orthorhombic Lu₂Al₃P₃S₃ (Pmm2, #25)
functional: AM05
computed minimum direct energy gap: 1.688 eV

trigonal ScGe₂BiTe₅ (P3m1, #156)
functional: evGW@r2SCAN
computed minimum direct energy gap: 0.982 eV

cinnabar-type mercuric telluride, uniaxial [0001] strain of -1.2%
functional: PBEsol
computed minimum direct energy gap: 0.462 eV
expt.: unstrained HgTe (F-43m): band gap = 0.0 eV (300 K)

monoclinic In₂TiBr₂I₄ (C2/m, #12), in the In₂ZrBr₂I₄ lattice
functional: HSE06
computed minimum direct energy gap: 1.766 eV

orthorhombic CuInTe₂ (copper indium telluride) (Pmn2₁, #31), biaxial ε∥ = +1.5%, (001) plane
functional: HSE06
computed minimum direct energy gap: 0.429 eV
strain-induced change in total energy: 2.284 meV/atom
avg. in-plane stress (+ = tension): 0.799 GPa
expt.: unstrained CuInTe2 (I-42d): band gap = 1.06 eV

hexagonal InB₂N₃ (P6₃/m, #176), pressurized to 1 GPa
functional: HSE06
computed minimum direct energy gap: 3.027 eV
orientationally averaged effective hole mass (harmonic average): 1.510 m₀

rhombohedral GeI₃ (R3̄, #148)
functional: PBE0
computed minimum direct energy gap: 3.667 eV

triclinic C₇H₅NO₅ (P1̄, #2), biaxial ε∥ = +1.5%, (001) plane
functional: r2SCANh
computed minimum direct energy gap: 3.512 eV

trigonal lead tin selenide Pb₅SnSe₆ (P3̄m1, #164), (112̄0) biaxial strain, ε∥ = +3%, ε⊥ = 0
functional: LDA
remark: doubtful: the gap is so narrow that the bands may be crossed or inverted
computed minimum direct energy gap: 0.236 eV

trigonal gallium aluminum phosphide GaAl₂P₃ (P3m1, #156), uniaxial [0001] strain of -1.6%
functional: GW (G₀W₀@PBE)
computed minimum direct energy gap: 2.766 eV

monoclinic Sn₃PtS₂Se₆ (P2/m, #10)
functional: optB88-vdW
computed minimum direct energy gap: 0.627 eV

HfOSe (P4/nmm), -1.5% biaxial strain in the (110) plane
functional: DD-r2SCANH
computed minimum direct energy gap: 1.607 eV

monoclinic rubidium lithium copper arsenide RbLiCuAs (P2₁/m, #11)
functional: DSH
computed minimum direct energy gap: 2.224 eV

monoclinic Mg₃AsCl₃ (Pm, #6)
functional: DD-RSH-CAM
computed minimum direct energy gap: 3.531 eV

tetragonal lead tin selenide Pb₃SnSe₄ (I4/mmm, #139)
functional: HSE12s
remark: doubtful: the gap is so narrow that the bands may be crossed or inverted
computed minimum direct energy gap: 0.143 eV

rhombohedral lithium yttrium titanium oxide LiYTi₂O₆ (R3, #146)
functional: r2SCAN
computed minimum direct energy gap: 3.602 eV

tetragonal Ba₂CdSe₂F₂ (P4̄m2, #115), shear strain of +1.2% between the [100] and [001] directions
functional: r2SCAN
computed minimum direct energy gap: 2.386 eV

cubic potassium calcium lead bromide K₂CaPbBr₆ (Fm3̄m, #225)
functional: HSE06
computed minimum direct energy gap: 4.633 eV
orientationally averaged effective hole mass (harmonic average): 1.143 m₀

Ca2Lu2O5 (P4/mmm)
functional: PBEsol
computed minimum direct energy gap: 1.713 eV

trigonal cesium potassium sodium phosphide CsKNaP (P3̄m1, #164)
functional: LDA
computed minimum direct energy gap: 0.664 eV

C16H10ZnN4S4 (C2), +2% biaxial strain in the (010) plane, other dimensions held
functional: HSE06+D3(BJ)
computed minimum direct energy gap: 3.734 eV
orientationally averaged effective hole mass (harmonic average): 4.004 m₀

monoclinic In₃AsS₃ (Cm, #8), biaxial ε∥ = -2.25%, (010) plane
functional: HSE06
computed minimum direct energy gap: 1.482 eV
strain-induced change in total energy: 6.287 meV/atom
avg. in-plane stress (+ = tension): -1.565 GPa

Kr (Im-3m)
functional: DD-r2SCANH
computed minimum direct energy gap: 12.18 eV
expt.: Kr (Fm-3m): band gap = 11.59 eV

monoclinic Pb₂ZnO₂Cl₂ (C2/m, #12)
functional: MGGAC
computed minimum direct energy gap: 3.183 eV

hexagonal magnesium cadmium selenide MgCd₅Se₆ (P6̄2m, #189)
functional: PBEsol
computed minimum direct energy gap: 0.528 eV

triclinic Ru₂As₂TeSe (P1̄, #2), pressurized to 4 GPa
functional: r2SCAN0
computed minimum direct energy gap: 2.673 eV

rhombohedral indium telluride In₇Te₁₀ (R32, #155)
functional: CAM-B3LYP
computed minimum direct energy gap: 4.345 eV

rhombohedral Cd₃ZnSe₂Te₂ (R3m, #160)
functional: HSE06
computed minimum direct energy gap: 1.166 eV

SnPb2TeO4Br2 (Amm2), -1.2% biaxial strain in the (100) plane
functional: r2SCANh
computed minimum direct energy gap: 2.527 eV

orthorhombic rubidium thallium bromide Rb₂TlBr₃ (Immm, #71)
functional: HSE06
computed minimum direct energy gap: 4.619 eV

hexagonal lanthanum iron gallium sulfide La₃FeGaS₇ (P6₃, #173), non-spin-polarized
functional: HSE12s
computed minimum direct energy gap: 3.655 eV

trigonal MgP₂O₆ (magnesium metaphosphate) (P3̄1m, #162)
functional: vdW-DF2
computed minimum direct energy gap: 5.359 eV